Computed values

h-BN [P63/mmc], sheet, 2 layers by HSE06 => ionization energy 6.59 eV
W₄VNb₅ [P4/mmm, No. 123] by HSE12 => calculated band gap 0.00 eV
magnesium metavanadate [C2/m, No. 12], Mgᵢ⁰, cell size N_atoms = 27 by PBEsol => net spin moment of the cell 2 μB
Hf₃Se₂ [I4/mmm, No. 139], two-dimensional (2D) nanosheet, 2 ML by HSE06+D3(BJ) => density of states within about 0.2 eV of the Fermi level 0.239 states/eV per atom
CrLa₂O₆ [C2/c, No. 15] by HSE06 => calculated smallest direct gap 3.567 eV; vs expt.: band gap = 2.39 eV (powder, diffuse reflectance absorption edge)
HfMoN2 [Pnma], (100) surface, 10.9 Å film by HSE06 => work function 4.46 eV
ordered Ga₃.₅Al₀.₅N₃P [P3m1, No. 156], Sn_{P} (next to 1 Al and 3 Ga), 1-in-8 replacement by HSEsol => density of states within about 0.4 eV of the Fermi level 0.054 states/eV per atom
(1 0 0)-oriented PdK₂Te₂ surface [Immm, No. 71], film thickness 8.0 Å by vdW-DF-cx => work function 3.05 eV
(101̄0)-oriented Al₂Ir surface [P6̄2m, No. 189], film thickness 12.3 Å by HISS => calculated band gap 0.00 eV
BaSnTi2O6 [P4mm], N substituting for O (site 4 of 4), 1 in 24 by HSE06 => calculated widest gap near the Fermi level 1.651 eV, calculated gap between filled and empty levels 0.000 eV
ZnRu₆Ti₅ [Immm, No. 71] by r²SCAN+SOC => density of states within about 0.4 eV of the Fermi level 0.491 states/eV per atom
Al₆GaP₂As₅ [R3m, No. 160], V_{As}⁰ (site 3 of 5), cell size N_atoms = 42 by BEEF-vdW (remark: doubtful: the moment doesn't fit the electron count, so bands are partly filled on this k-mesh) => net spin moment of the cell 0.875 μB, largest spin moment on one atom 0.050 μB
SrHfSb2 [R-3m], (11-20) surface, 6.3 Å film by r²SCAN => mean distance to the nearest neighbour 2.956 Å, distance between the film's outermost nuclei 4.931 Å, shortest distance between two atoms 2.836 Å
(112̄0)-oriented Au₂Nb surface [P6/mmm, No. 191], film thickness 6.9 Å by r²SCAN => density of states within about 0.2 eV of the Fermi level 0.907 states/eV per atom
BeCsCl₃ [C2/m, No. 12] by HSE06 => formation energy -1.84 eV/atom
TiHf₂GeO₈ [Pmmm, No. 47] by HSE06 => calculated widest gap near the Fermi level 3.471 eV, calculated gap between filled and empty levels 3.471 eV